DFT results

HSE06 run on Ca2NiWO6 [No. 225] finished: calculated energy gap = 3.44 eV
PBE run on defect chalcopyrite mercury selenogallate, +1.5% uniaxial strain along [001] finished: orientationally averaged effective hole mass (harmonic average) = 0.235 m0
LDA run on CuZnS2 [No. 115] finished: DOS near E_F (about ±0.2 eV) = 0.595 states/eV per atom, average v_F = 3.721 10⁵ m/s
LDA run on C15 ZrMn2, spins ferromagnetic (remark: doubtful: it includes the strain energy of another functional's geometry) finished: ΔH_f = -0.18 eV per atom [experimental value: ZrMn2 (P63/mmc): formation enthalpy = -74.1 kJ/mol (powder, high-temperature direct synthesis calorimetry)]
PBE run on YAl2Si2 [No. 164] finished: DOS near E_F (about ±0.2 eV) = 0.327 states/eV per atom
PBE run on ordered Sn0.5Ge0.5Se, 2D sheet, +2% uniaxial strain along a shortest lattice vector finished: minimum optical phonon frequency ω_min at the Γ point (imaginary modes negative) = 57.71 cm⁻¹
WC run on SC16 gallium(III) arsenide (remark: doubtful: it includes the strain energy of another functional's geometry) finished: energy relative to the NiAs-type phase = -177.5 meV atom⁻¹
PBEsol run on Sn2GeSiO8 [No. 3] finished: volume = 10.1 Å³/atom
PBE run on AgCuH2O2 [No. 115] finished: D_calc = 5.481 g cm⁻³, avg. NN distance r_NN = 1.432 Å, lattice constant a = 4.580 Å, unit-cell edge length c = 2.967 Å, Ag-site bond length averaged over the 4 nearest neighbours = 2.328 Å
PET-MAD-S 1.6 (machine-learned potential) run on NbTaC2 [P4/mmm] finished: elastic stiffness constant C44 = 86.14 GPa, Poisson's ratio ν_H in the Hill approximation = 0.260, longitudinal sound velocity v_l (polycrystalline) = 6.121 km/s, aggregate shear-wave velocity V_S = 3.485 km/s, θ_D from elastic constants = 515.4 K
r²SCAN run on Ta2NbVO10 [No. 6], at 1.5 GPa finished: volume = 13.3 Å³/atom
PBE+D3(BJ) run on Se (elemental selenium) [No. 152] finished: conduction-band effective mass = 0.09 m0
PBE0 run on Be3MgO4 [No. 121], -1.5% biaxial strain in the (100) plane, other dimensions held finished: calculated smallest direct gap = 8.702 eV
WC run on Hg4Zn4S5Se3 [No. 8], +3% uniaxial strain along [100] finished: elastic strain energy = 3.188 meV atom⁻¹, uniaxial stress (+ tensile, − compressive) = 1.500 GPa
PBE run on Pd6GeSi2 [No. 174], at 6 GPa finished: calculated energy gap = 0.00 eV
HSE06@PBE run on Cs2Pb2Cl3I3 [No. 115] finished: calculated smallest direct gap = 1.974 eV